Formula, Symmetry, Case, Functional, Remark, Result, experiment
2H-molybdenum(IV) selenide, -, -, r²SCAN+D3, "of the electrons alone, at long wavelengths", refractive index 3.61; linear birefringence 1.37, "refractive index = 4.22, size of the birefringence = 1.44 (layered, uniaxial, at 1550 nm, optically negative, spectroscopic ellipsometry)"
Tl6SeI4, P4/mnc, on the r2SCAN+rVV10 structure, "r²SCAN+rVV10 with independent particles and HSE06's gap, where absorption reaches 1 per μm", -, computed optical (excitonic) gap 2.00 eV, "band gap = 1.86 eV (single crystal, indirect)"
orthorhombic erbium ferrite, -, -, HSE06+D3, -, ion-clamped dielectric constant 4.96, -
hcp thulium, -, -, AM05, -, longitudinal sound speed 3.07 km/s; shear sound velocity 1.84 km/s; Debye characteristic temperature 197 K, "longitudinal speed of sound = 3.009 km/s (293 K), transverse speed of sound = 1.809 km/s (293 K), Debye temperature = 200 K (low-temperature limit)"
geikielite (MgTiO3), R-3, -, LDA, -, C33 285 GPa; C44 87.8 GPa; C66 97.4 GPa, -
NaInTe2, I4/mcm, on the r2SCAN+rVV10 structure, mBJ, -, computed lowest direct bandgap 1.42 eV, -
beta-gallium sesquiselenide, #9, -, vdW-DF3-opt2, -, formation energy per atom -0.56 eV atom⁻¹, "Ga2Se3 (cubic, F-43m): formation enthalpy = -408.8 kJ/mol, or -0.8474 eV/atom (298 K)"
δ-Er2S3, P21/m, -, rVV10, 4f levels left out, computed E_gap 1.47 eV, "band gap = 2.58 eV (monoclinic, single crystal)"